Calculated properties

Ni3B2O6 kotoite by LDA => calculated least direct gap 0.64 eV
V4AlS8 (F-43m) by LDA => calculated band gap 0.0 eV
cubic FeGe by rVV10 => longitudinal speed of sound 5.53 km/s, transverse speed of sound 3.04 km/s, Debye temperature 428 K [observed: Debye temperature = 390 K (cubic B20, single crystal, calorimetric, low-temperature specific heat)]
rock-salt ThC (Fm-3m) by r2SCANh => formation energy -0.4 eV per atom [observed: formation enthalpy = -123.8 kJ/mol (face-centred cubic, 298 K)]
apatite Ca5P3O12F by HSE06 => volume 13 Å³ per atom [observed: volume = 12.50 Å³/atom (diffraction)]
V6BaO11 (P63/mmc) by r2SCAN0 => volume 11 Å³ per atom
W5B21 (P63/m) by r2SCAN+rVV10 => bulk modulus 297 GPa
rhombohedral Bi2Te3 by r2SCAN+rVV10 (remark: the highest polar mode's) => TO phonon at Γ 136 cm⁻¹